WMo2ReSe8 (space group Pm) by HSE06+D3(BJ) -> theoretical band-gap energy 0.0 eV
BaBi₂F₁₂ (space group P-1), 2D form, number of layers: 2 by HSE06+D3(BJ) -> theoretical band-gap energy 5.0 eV
cristobalite-type germanium dioxide(001) slab (space group P4₁2₁2), 10.8 Å thick film by r²SCAN+D3(BJ) -> theoretical band-gap energy 2.8 eV [experiment: bulk GeO2 (rutile, P42/mnm): band gap 4.68 eV (10 K, optical absorption)]
AuCa₃Pt₂ (space group Cmmm) by GGA-PBEsol -> theoretical band-gap energy 0.0 eV
HfZr3Nb (space group P-1), (010) surface, 21.0 Å film by optB88-vdW -> theoretical band-gap energy 0.0 eV
MgRhZr (space group P4/nmm) by HSE12s -> theoretical band-gap energy 0.0 eV
Ga3As2Sb (space group Cmc21) by HISS+SOC -> theoretical band-gap energy 0.9 eV
PtSe2 (space group C2/m) by DFT-LDA -> theoretical band-gap energy 0.0 eV [experiment: PtSe2 (1T, P-3m1): band gap 0.62 eV (film, bilayer, scanning tunneling spectroscopy)]